PET-OMat-S (machine-learned potential) gives Pd2In3 (space group P-3m1) a formation energy of -0.47 eV per atom. In the lab, Pd2In3 (P-3m1) shows a formation enthalpy of -276.2 kJ/mol (powder, 320 K, liquid-tin solution calorimetry).

r2SCAN predicts that Li3NbO4 (space group Imm2) has a formation energy of -2.37 eV per atom.

r2SCAN gives NbZn6Sn (space group P4/mmm) a formation energy of 0.05 eV per atom.

HSE06 gives TaNi2 (space group I4/mmm) a formation energy of -0.32 eV per atom.